First-principles data

According to DFT-PBEsol, F substituting for O (site 2 of 2) in a sheet of MoO2Cl2 (1 in 8) has a total magnetization of the cell of 1 μB.

According to r²SCAN+SOC, a neutral Ru vacancy defect (next to 4 Pt and 8 Ru) in orthorhombic Pt3 Ru5 in Cmm2 (supercell size: 32 atoms) has a near-Fermi-level density of states (DOS, window half-width ≈ 0.4 eV) of 1.141 states/eV per atom.

At the DFT (LDA) level, chalcopyrite BeGeN2 (110) (7.4 Å slab) shows a computed smallest direct gap of 1.767 eV. As measured, bulk BeGeN2 (Pmc21) has a band gap of 4.9 eV (powder, diffuse reflectance).

At the vdW-DF-cx level, the (11-20) surface of LaSF in P-6m2 (8.2 Å film) shows a computed bandgap of 2.0 eV. Experimentally, bulk LaSF (P4/nmm) has an optical gap of 2.8 eV (at an unstated temperature).

At the DFT-r2SCAN level, hexagonal Au1 In3 La3 Pt2 in P-62m shows an a-axis lattice constant of 7.774 Å, a unit-cell parameter c of 4.198 Å, a volumetric mass density of 10.19 g/cm³, an average nearest-neighbor distance of 2.979 Å and a mean Au–neighbor distance (6 nearest neighbors) of 2.870 Å.

At the DFT-r2SCAN level, cubic Ga4 Hf3 Mg4 Rh4 Zr1 in P-43m (remark: doubtful: the k-mesh, or the interpolation on it, may be too coarse) shows an optical reflectance for 589 nm light of 40.48 %, a refractive index at 589 nm of 2.833 and a k at 589 nm of 2.085.

According to DFT-HSE06, tetragonal Ge1 Hf2 O8 Si1 in I-4m2 has a conduction-band effective mass of 0.56 m₀.

According to DFT-HSE06, a neutral Au vacancy defect in orthorhombic Au2 Cu3 Zn3 in Pmmm (32-atom cell, chemical potentials of the pure elements) (remark: doubtful: it includes the strain energy of another functional's geometry) has a defect formation energy of 1.0 eV.

According to r²SCAN+rVV10, Mg-site Ni in chalcopyrite magnesium silicon phosphide (1 out of 8) has a computed gap between the highest occupied and lowest unoccupied levels of 0.284 eV.

According to DFT-HSE06, Al-site Cd in cubic Al2 C1 V3 in P4_132 (1 out of 8) (remark: doubtful: it includes the strain energy of another functional's geometry) has a substitutional energy of 1.5 eV.

At the DFT (LDA) level, a film, in (001) orientation, of Ge1 Mn1 Y1 (thickness: approx. 14 Å, indexing: ordered cell) shows a magnetic moment per atom of 0.7 μ_B/atom.

At the DFT-HSE06 level, monoclinic Si4 Sr5 (010) in C2/m (7.2 Å slab) shows a computed bandgap of 0.0 eV.

At the r²SCAN+D3(BJ) level, a sheet of Sn2SSe3 in Cm (2 layers) shows an energy of cleavage of 0.3 J/m².

At the DFT-HSE06 level, Si-site Sb (next to 5 Si, 4 Ta and 1 W) in monoclinic Si4 Ta1 W1 in C2/m (1 out of 24) shows a near-Fermi-level density of states (DOS, window half-width ≈ 0.4 eV) of 0.199 states/eV per atom.

According to r²SCAN+rVV10, Co substituting for Ni in ScRhNiZn in F-43m (1 in 8) (remark: doubtful) has a near-Fermi-level density of states (DOS, window half-width ≈ 0.4 eV) of 0.320 states/eV per atom.

At the DFT-r2SCAN level, orthorhombic Cu6 Fe1 Mn1 Sc8 in Fmmm shows a volumetric mass density of 5.127 g/cm³, an average nearest-neighbor distance of 2.782 Å, an a-axis lattice constant of 6.488 Å, a unit-cell parameter b of 9.226 Å, a unit-cell parameter c of 18.43 Å and a mean Fe–neighbor distance (8 nearest neighbors) of 2.805 Å.

At the BEEF-vdW level, orthorhombic C1 Si3 in Pmmn shows a near-Fermi-level density of states (DOS, window half-width ≈ 0.4 eV) of 0.070 states/eV per atom.

According to DFT-PBEsol, the (11-20) surface of PbSnO3 in R-3c (5.8 Å film) has an IP of 4.8 eV.

According to SG4, Ga-site Sn in hexagonal Ag3 Ga2 Sr1 in P6/mmm (1 out of 12) (remark: doubtful: it includes the strain energy of another functional's geometry) has a substitutional energy of 0.1 eV.

At the optB88-vdW level, monoclinic Se8 Ta1 Zr3 in C2/m shows a near-Fermi-level density of states (DOS, window half-width ≈ 0.4 eV) of 0.326 states/eV per atom.

According to rev-vdW-DF2, cubic In1 Pt7 in Fm-3m has a near-Fermi-level density of states (DOS, window half-width ≈ 0.4 eV) of 1.037 states/eV per atom.

At the DFT-HSE06 level, a neutral Al-on-Ge antisite defect in hexagonal Al3 Cu1 Ge2 Zr3 in P-62m (supercell size: 27 atoms) shows a near-Fermi-level density of states (DOS, window half-width ≈ 0.4 eV) of 0.270 states/eV per atom.

According to DFT-r2SCAN, a neutral Ge-on-Sn antisite (site 1 of 3) in Ba2Au3Sn4Ge in P-4m2 (30-atom cell, from the pure elements) has a defect formation energy of 0.4 eV.

According to rMS-RPBEl, tetragonal Ni2 Pd1 Ti3 (110) in P4/mmm (7.9 Å slab) has a near-Fermi-level density of states (DOS, window half-width ≈ 0.2 eV) of 1.140 states/eV per atom.

At the DFT-PBEsol level, a film, in (11-20) orientation, of La1 O2 Y1 (~13 Å thick, indexed on the ordered crystal's axes, outermost La replaced by Sc) shows an average nearest-neighbor distance of 2.162 Å, a height difference Δz between the highest and lowest atoms of 11.20 Å and a dNN between a substituted site and the rest of the film of 1.984 Å.

At the DD-r²SCANH level, tetragonal Mg2 O3 Zn1 in P4_2/mmc shows a computed largest eigenvalue gap in the neighborhood of the Fermi level of 5.666 eV and a computed gap between the highest occupied and lowest unoccupied levels of 5.666 eV.

At the DFT-HSE06 level, rhombohedral Cd3 Hg1 S2 Se2 (11-20) in R3m (10.5 Å slab) shows an IP of 6.2 eV.

According to DFT (LDA), the (100) surface of TiRh5 in Cmmm (7.6 Å film) has a near-Fermi-level density of states (DOS, window half-width ≈ 0.2 eV) of 1.369 states/eV per atom.

According to HSE12, monoclinic Ge6 Si1 Sn1 in Cm has a near-Fermi-level density of states (DOS, window half-width ≈ 0.4 eV) of 0.013 states/eV per atom.

At the MACE-MPA-0 (machine-learned potential) level, B8 magnesium telluride shows an incompressibility of 48 GPa.

According to vdW-DF, rhombohedral Ba1 Ge1 Ni2 (11-20) in R-3m (4.1 Å slab) (remark: doubtful) has a near-Fermi-level density of states (DOS, window half-width ≈ 0.2 eV) of 0.516 states/eV per atom.

At the DFT-HSE06 level, tetragonal At1 P1 Zn2 (110) in I-42d (4.2 Å slab) shows an EA of 3.1 eV.